Simulation summary

Crystal	Symmetry	Case	Theory	Remark	Result	measured
NaCuS	Cmcm	-	an independent-particle absorption spectrum (r²SCAN+rVV10, shifted to HSE06's gap)	-	double refraction for 589 nm light 0.352; RI at 589 nm 2.38; calculated energy of the absorption threshold above the fundamental gap 0.73 eV	-
CaPtP	Pmc21	-	r²SCAN+rVV10	-	magnetic moment per atom 0.0 μB/atom	-
CsZnScSe₃	Cmcm, No. 63	-	r²SCAN	or more	m*e along the heaviest axis 50 m_0	-
Sr2MgZn3	P-6m2	-	r²SCAN, from the optical spectrum	-	Drude plasma frequency 5.30 eV	-
K₂Ta₂WO₉	Cm, No. 8	temperature: 800	PET-MAD corrected by r²SCAN, by classical dynamics at 300 K	-	coefficient of linear thermal expansion (CLTE) at 300 K from MD simulations using a DFT-corrected machine-learning potential 4.1 ppm/K	-
CsMgH₃	Pm3̄m, No. 221	-	HSE	-	calculated energy gap 2.8 eV	-
Ba₂AlTaO₆	Fm3̄m, No. 225	-	r²SCAN, of the electrons alone, at long wavelengths	-	index of refraction 2.077; Δn 0.000	-
Li₂WO₄	P2/c, No. 13	-	r²SCAN	-	average volume per atom 11 Å³ per atom	Li2WO4 (C2/c): volume 10.36 Å³/atom (diffraction)
LaAcTe	I4/mmm, No. 139	-	GGA-PBEsol	-	logarithmic average phonon frequency ω_log 8.6 meV; London penetration depth λL in the clean limit 77 nm; coherence length ξ of the defect-free superconductor 74 nm; Fermi-surface variation of the superconducting energy gap Δ 75 %; λ⟨ω²⟩ 76 meV²	-
Mg₂Co₅SiB₂	P4/mbm, No. 127	-	PBEsol, Reuss's bound at 300 K	-	bulk modulus in the Reuss approximation at 300 K calculated with the PBEsol functional 196.9 GPa	-
Nb₃Ru	Fm3̄m, No. 225	-	r²SCAN	-	electrical resistivity of a square nanowire 8 nm wide at 300 K (r2SCAN) 24.1 micro-ohm cm	-
Na₂LiNbS₄	I4̄, No. 82	-	r²SCAN+rVV10	-	pressure derivative of the average refractive index (dn/dP) 32.90 10⁻³ per GPa; largest stress-optical coefficient 28.6 per TPa; highest AO figure of merit for longitudinal acoustic waves 35.31 10⁻¹⁵ s³/kg; highest value of the Brillouin figure n⁷p²/(ρv) 764.4 10⁻⁹ m² s/kg	-